Computed values

Compound & Space group & System & Theory & Remark & Result & experiment \\
\hline
triclinic C₄H₅N₃S & No. 2 & - & HSE06+D3(BJ) & - & calculated smallest valence-to-conduction band gap at the same k-point 5.050 eV & - \\
monoclinic Cu₃I₂ClBr₆ & No. 12 & on the lattice of Ag3I2ClBr6 & DFT-HSE06 & - & calculated smallest valence-to-conduction band gap at the same k-point 0.751 eV & - \\
orthorhombic Mg₈SeTe₇ & No. 42 & - & DD-RSH-CAM & - & calculated smallest valence-to-conduction band gap at the same k-point 3.530 eV & - \\
orthorhombic MgCdZnHgTe₄ & No. 25 & +1% uniaxial strain along [010] & HSE12s & - & calculated smallest valence-to-conduction band gap at the same k-point 1.538 eV & - \\
monoclinic Sc₂CuAgO₄ & No. 12 & - & DFT-HSE06 & - & calculated smallest valence-to-conduction band gap at the same k-point 3.814 eV & - \\
RuO4 & C2/c & +1.5% uniaxial strain along [100] & HSE06+D3(BJ) & - & calculated smallest valence-to-conduction band gap at the same k-point 3.577 eV; median photon energy hν for optical transitions 6.334 eV & - \\
orthorhombic CdZn₄S₃Te₂ & No. 44 & - & SCAN & - & calculated smallest valence-to-conduction band gap at the same k-point 1.137 eV & - \\
SrLa2SnO6 & R3 & +1% biaxial strain in the (0001) plane & DFT-HSE06 & - & calculated smallest valence-to-conduction band gap at the same k-point 5.325 eV; total energy per atom referenced to zero strain 2.230 meV/atom; half-trace of the in-plane stress tensor (compression negative) 2.403 GPa & - \\
trigonal NaLi₂AcP₂ & No. 164 & -0.8% uniaxial strain along [0001] & DFT-HSE06 & - & calculated smallest valence-to-conduction band gap at the same k-point 1.868 eV; median photon energy hν for optical transitions 4.856 eV; total energy per atom referenced to zero strain 0.353 meV/atom; uniaxial stress (tension positive) -0.762 GPa & - \\
LuGaCl6 & C2 & on the lattice of InGaCl6 & HSE06+D3 & - & calculated smallest valence-to-conduction band gap at the same k-point 5.206 eV; median photon energy hν for optical transitions 10.59 eV & - \\
triclinic GaSe₂ & No. 1 & +2.4% uniaxial strain along [100] & DFT-HSE06 & - & calculated smallest valence-to-conduction band gap at the same k-point 1.575 eV; directional harmonic mean hole mass ⟨1/mh*⟩⁻¹ 0.908 mₑ & - \\
C8H6Te2 & P21/c & - & HSE06+D3 & - & calculated smallest valence-to-conduction band gap at the same k-point 2.852 eV & - \\
rhombohedral Cd₄Se₃Te & No. 160 & - & DFT-HSE06 & - & calculated smallest valence-to-conduction band gap at the same k-point 0.918 eV & - \\
rhombohedral LiBiO₃ & No. 161 & - & evGW@r2SCAN & - & calculated smallest valence-to-conduction band gap at the same k-point 2.282 eV & LiBiO3 (Pccn): optical gap 1.8 eV (diffuse reflectance) \\
Li2ZnSnS4 & P-42c & - & DFT-HSE06 & - & calculated smallest valence-to-conduction band gap at the same k-point 3.325 eV & Li2ZnSnS4 (Pc): band gap 2.87 eV (powder, diffuse reflectance) \\
orthorhombic Cd₅S₃Se₂ & No. 71 & - & DFT-HSE06 & - & calculated smallest valence-to-conduction band gap at the same k-point 0.901 eV & - \\
trigonal ZnHgSSe & No. 156 & - & DFT-HSE06 & - & calculated smallest valence-to-conduction band gap at the same k-point 1.227 eV; directional harmonic mean hole mass ⟨1/mh*⟩⁻¹ 0.273 mₑ & - \\
orthorhombic La₄NiO₈ & No. 65 & -1% uniaxial strain along [001] & HSEsol & - & calculated smallest valence-to-conduction band gap at the same k-point 2.077 eV & - \\
rhombohedral HfSiC₂ & No. 160 & +0.75% uniaxial strain along [0001] & DFT-HSE06 & - & calculated smallest valence-to-conduction band gap at the same k-point 1.654 eV; median photon energy hν for optical transitions 5.488 eV & - \\
C4H6Cl10Ge4 & P-1 & +1% uniaxial strain along [010] & HSE06+D3 & - & calculated smallest valence-to-conduction band gap at the same k-point 5.397 eV; total energy per atom referenced to zero strain 0.000 meV/atom; uniaxial stress (tension positive) 0.026 GPa & - \\
orthorhombic Ag₂S & No. 63 & - & DFT-HSE06 & doubtful: it relaxed to a cell whose proportions differ from the given one's by over 8% & calculated smallest valence-to-conduction band gap at the same k-point 1.922 eV; polycrystalline shear modulus in the Voigt-Reuss-Hill approximation 8.51 GPa; modulus of elasticity (Hill average) 22.87 GPa; Voigt-Reuss-Hill Poisson ratio ν_VRH 0.344; polycrystalline longitudinal sound velocity 2.421 km/s; polycrystalline transverse sound velocity 1.179 km/s & Ag2S (monoclinic phase I (distorted anti-PbCl2 type), P21/c): band gap 0.9 eV (synchrotron IR transmission) \\
rhombohedral ZnCl₂ & No. 166 & - & DFT-HSE06 & - & calculated smallest valence-to-conduction band gap at the same k-point 5.855 eV & - \\
monoclinic C₁₀H₄Br₂N₄S₄ & No. 14 & at 1 GPa & DD-RSH-CAM & - & calculated smallest valence-to-conduction band gap at the same k-point 2.714 eV & - \\
rhombohedral Mg₅BeSSe₅ & No. 146 & - & DFT-HSE06 & - & calculated smallest valence-to-conduction band gap at the same k-point 3.901 eV; directional harmonic mean hole mass ⟨1/mh*⟩⁻¹ 0.579 mₑ; polycrystalline shear modulus in the Voigt-Reuss-Hill approximation 20.97 GPa; modulus of elasticity (Hill average) 55.76 GPa; single-crystal elastic constant C11 85.68 GPa; single-crystal elastic constant C12 43.95 GPa & - \\
InGaN2 & R-3m & - & DFT-HSE06 & - & calculated smallest valence-to-conduction band gap at the same k-point 1.885 eV & In0.5Ga0.5N (alloy, wurtzite, P63mc): band gap 1.75 eV (film, 295 K, optical absorption) \\
monoclinic BiSbS₃ & No. 12 & - & ωB97X & - & calculated smallest valence-to-conduction band gap at the same k-point 5.977 eV & - \\
trigonal ZrAs₂O₆F₂ & No. 164 & -1.2% uniaxial strain along [0001] & HSE06+D3 & - & calculated smallest valence-to-conduction band gap at the same k-point 5.861 eV; total energy per atom referenced to zero strain 0.290 meV/atom; uniaxial stress (tension positive) -0.124 GPa & - \\
C17H13F3O5S & P-1 & - & HSE06+D3(BJ) & - & calculated smallest valence-to-conduction band gap at the same k-point 2.452 eV; directional harmonic mean hole mass ⟨1/mh*⟩⁻¹ 1.978 mₑ & - \\
MgAl2Se2Te2 & C2 & - & TASK & - & calculated smallest valence-to-conduction band gap at the same k-point 3.538 eV & - \\
trigonal Sc₂H₂FBr₃ & No. 156 & - & r2SCAN+D3(BJ) & - & calculated smallest valence-to-conduction band gap at the same k-point 3.287 eV & - \\
monoclinic SbGaCl₆ & No. 5 & - & evGW@r2SCAN & - & calculated smallest valence-to-conduction band gap at the same k-point 5.524 eV; median photon energy hν for optical transitions 9.532 eV & - \\
orthorhombic Y₃NbO₇ & No. 63 & +1.6% biaxial strain in the (001) plane & DFT-r2SCAN & - & calculated smallest valence-to-conduction band gap at the same k-point 3.489 eV & - \\